Within DFT-HSE06, rubidium sodium tantalum selenide (RbNa<sub>2</sub>TaSe<sub>4</sub>) (I-42m) (pressure: 8 GPa) is found to have a theoretical band gap of 2.7 eV.
Within HISS, face-centered tetragonal indium metal (uniaxial ε_[001] = +2%, ε<sub>⊥</sub> = 0) is found to have a theoretical band gap of 0.0 eV. Experiment gives unstrained In (I4/mmm) a band gap of 0 eV (a metal, no gap).
Sn<sub>6</sub>SiO<sub>8</sub> (F-43m) was studied in DFT-r2SCAN, where its theoretical band gap equals 1.7 eV.
Within DFT-HSE06, tetradymite Bi<sub>2</sub>Te<sub>2</sub>S (shear strain of +3.38% between the [1-100] and [0001] directions) is found to have a theoretical band gap of 0.7 eV. In experiments on unstrained Bi2Te2S (R-3m), the band gap is 0.22 eV (polycrystal, from the Seebeck coefficient against temperature).
HgSr<sub>2</sub>O<sub>2</sub>Br<sub>2</sub> (C2/m) was studied in DFT-HSE06, where its theoretical band gap equals 4.6 eV.
intermetallic La<sub>2</sub>Zn<sub>3</sub>InAl<sub>4</sub> (Amm2) was studied in DFT-HSE06, where its theoretical band gap equals 0.0 eV.
Within HSE06+D3(BJ), AgSbAsF12 (P1) is found to have a theoretical band gap of 0.0 eV.
Within GW (G₀W₀@HSE06), Ag3In2GaS6 (C2/m) is found to have a theoretical band gap of 2.3 eV.
Within HSE06+D3(BJ), TeSe3O8 (Pm) is found to have a theoretical band gap of 4.8 eV.
intermetallic Zn<sub>2</sub>Cu (P4/nmm) (-2.4% biaxial strain parallel to (001)) was studied in DFT-r2SCAN, where its theoretical band gap equals 0.0 eV.
Within DFT-HSE06, Si2Te (Cmcm) (at 2 GPa) is found to have a theoretical band gap of 0.0 eV.
cadmium(II) sulfide (P4<sub>2</sub>/mnm) (uniaxial strain ε = -3.6% along [110]) was studied in DD-r2SCANH+SOC, where its theoretical band gap equals 2.8 eV. In the lab, unstrained CdS (P63mc) shows a band gap of 2.42 eV (bulk).
potassium calcium indium chloride (KCa<sub>2</sub>InCl<sub>6</sub>) (R3) was studied in DD-r2SCANH, where its theoretical band gap equals 6.1 eV.
cesium niobium sulfide (CsNbS<sub>2</sub>) (P-6m2) was studied in HSE03, where its theoretical band gap equals 0.4 eV.
Within DFT (LDA), ordered Mn<sub>2</sub>Ga<sub>0.5</sub>Al<sub>0.5</sub> (Cmmm) (-3.6% biaxial strain parallel to (001)) is found to have a theoretical band gap of 0.0 eV.
Within r2SCAN+D3(BJ)-ATM, zinc gallium aluminum sulfide (Zn<sub>3</sub>GaAlS<sub>6</sub>) (R3m) is found to have a theoretical band gap of 0.0 eV.